Compound, Space group, System, Theory, Remark, Result, measured
MgZn3W4Se16, C2, -, HSE06, -, calculated minimum direct energy gap 0.530 eV, -
Na2CrO4, R-3, -1% biaxial strain in the (0001) plane, HSE06, -, calculated minimum direct energy gap 4.405 eV, -
Y2SiWO8, I-4, -, mBJ, -, calculated minimum direct energy gap 3.869 eV, -
rhombohedral bismuth ferrite, R3c, ε_biax = -2% in the (11-20) plane, HISS, -, calculated minimum direct energy gap 4.119 eV; maximum spin magnetic moment on a single atom 4.137 Bohr magnetons, unstrained BiFeO3 (R3c): ordered moment = 3.75 μB (for Fe)
Ga5N2PAs2, Imm2, -, HSE06, doubtful, calculated minimum direct energy gap 0.408 eV, -
calcium metatantalate, P4/mmm, -, LDA, -, calculated minimum direct energy gap 2.682 eV, -
La2MoO6, Ccce, -, r2SCANh, -, calculated minimum direct energy gap 3.838 eV, "La2MoO6 (I-42m): band gap = 3.65 eV (powder, absorption edge from reflection spectrum)"
Na2AgTl3S6, C2/m, "+2.25% equibiaxial strain in (001), other strain components zero", sX-LDA, -, calculated minimum direct energy gap 0.879 eV, -
Ca2CdO3, Immm, -, LDA, -, calculated minimum direct energy gap 2.664 eV, -
Li2GeBr4, I4/mmm, -, SCAN, -, calculated minimum direct energy gap 1.200 eV, -
In2Al2NP3, P3m1, -, LAK, doubtful: the gap is so narrow that the bands may be crossed or inverted, calculated minimum direct energy gap 0.024 eV, -
K2TiBr4I2, C2/m, at 3 GPa, PBEsol, -, calculated minimum direct energy gap 1.019 eV, -